Calculated properties

According to DFT (LDA), C6H6O4 in P21, #4 has an electron effective mass of 2.67 electron masses.
According to DFT-PBEsol, Pt3B2 in Imma, #74 has a formation energy of -0.12 eV per atom.
At the DFT-r2SCAN level, ordered Ba2Sn0.5Ge0.5Bi2 in Cm, #8 shows a volume of 38.8 Å³ per atom.
At the DFT-HSE06 level, LaYO3 (lanthanum yttriate) in R-3, #148 (at 6 GPa) shows a theoretical smallest direct gap of 5.984 eV.
According to CHGNet 0.3.0 (machine-learned potential), NiAs-type aluminium arsenide (+2% biaxial strain in the (0001) plane, other dimensions held) has an energy relative to the unstrained cell of 5.671 meV/atom and a mean in-plane stress, positive in tension of 2.162 GPa.
According to DFT-r2SCAN, K2Na3Br5 in C2/m has a density of 2.954 g/cm³, a mean distance to the nearest neighbour of 2.963 Å, a lattice constant a of 15.53 Å, a lattice constant b of 4.357 Å, a lattice constant c of 11.15 Å and a β of the conventional cell of 125.4 °.
At the PET-OMAD-S (machine-learned potential) level, K2CdSnBr6 in R3, #146 shows an elastic constant C44 of 8.92 GPa, a Poisson's ratio (Hill average) of 0.363, a longitudinal speed of sound in a polycrystal of 2.929 km/s, a transverse speed of sound in a polycrystal of 1.359 km/s and an elastic Debye temperature of 141.3 K.
According to r2SCAN+D3(BJ), Zr3SnSe6Te2 in P1, #1 (at 3 GPa) has a density of states within about 0.4 eV of the Fermi level of 0.196 states/eV per atom.
According to DFT-PBEsol, ordered Mg0.4Cd0.4Zn0.2S in P1, #1 (P1 order with 50% unlike pairs) has an energy relative to the Cm order of 1.546 meV/atom.
At the DFT-PBEsol level, L10 FePt in P4/mmm shows a lowest optical phonon at the zone centre (negative if imaginary) of 167.2 cm⁻¹.
At the DFT-r2SCAN level, Hf3Zr3GeSi2 in P-62m (+0.5% biaxial strain in the (11-20) plane) shows a volume of 19.7 Å³ per atom.
At the HSE06+D3 level, H4GeNI3 in R3, #146 shows a median energy of the optical transitions of 5.916 eV.
According to DFT-r2SCAN, TiOF (titanium(III) oxyfluoride) in P41212, #92 has a density of 4.002 g/cm³, a mean distance to the nearest neighbour of 1.934 Å, a lattice constant a of 4.835 Å, a lattice constant c of 5.884 Å and a mean distance from the Ti site to its 6 nearest neighbours of 2.034 Å. Experiment gives TiOF (rutile, P42/mnm) a density of 4.22 g/cm³ (X-ray density, X-ray cell).
According to DFT-HSE06, pyrochlore calcium pyrotantalate (+1% biaxial strain in the (001) plane) has a volume of 13.1 Å³ per atom. As measured, unstrained Ca2Ta2O7 (Fd-3m) has a volume of 12.67 Å³/atom (diffraction).
At the rigid-ion Morse (force field) level, MgZn5O6 in C222 (+0.8% biaxial strain in the (010) plane) shows a volume of 11.8 Å³ per atom.
At the DFT-PBEsol level, Cs2RbScF6 in Fm-3m shows a theoretical band gap of 6.71 eV.
At the DFT-r2SCAN level, WAlO4 in I41/a, #88 shows a density of 7.495 g/cm³, a mean distance to the nearest neighbour of 1.915 Å, a lattice constant a of 9.107 Å and a lattice constant c of 5.874 Å. Experiment gives WAlO4 (C2/m) a density of 7.69 g/cm³ (single crystal).
At the rVV10 level, MgZr3Ir2NiIn2 in Amm2, #38 shows a density of states within about 0.2 eV of the Fermi level of 0.624 states/eV per atom.
According to RPA@PBEsol, RuNiPtAl in F-43m, #216 (remark: doubtful: it includes the strain energy of another functional's geometry) has a formation energy of -0.19 eV per atom.
At the DFT-HSE06 level, NbAg3 in Fm-3m shows a density of states within about 0.2 eV of the Fermi level of 0.299 states/eV per atom and a mean Fermi velocity of 5.235 10⁵ m/s.
At the SevenNet-l3i5 (machine-learned potential) level, Ta3Mn5Co3Zn in P3m1, #156 shows a shear modulus (Hill average) of 64.61 GPa, a Young's modulus (Hill average) of 177.0 GPa, an elastic constant C11 of 332.6 GPa, an elastic constant C12 of 188.4 GPa, an elastic constant C13 of 171.8 GPa and an elastic constant C33 of 313.7 GPa.
At the DFT-PBEsol level, MnCo3Al2 in P-3m1, #164 (+3% uniaxial strain along [0001]) shows a density of states within about 0.4 eV of the Fermi level of 0.636 states/eV per atom, a spin polarisation near the Fermi level of 52.25 %, a largest spin moment on one atom of 2.712 μB, an energy relative to the unstrained cell of 10.68 meV/atom and a uniaxial stress, positive in tension of 9.827 GPa.
At the MACE-MPA-0 (machine-learned potential) level, CoPt12Ni3 in P4/mmm, #123 shows a lowest optical phonon at the zone centre (negative if imaginary) of 46.71 cm⁻¹.
According to LC-ωPBE, bcc sulfur(VI) fluoride (at 4 GPa) has a theoretical band gap of 15.44 eV.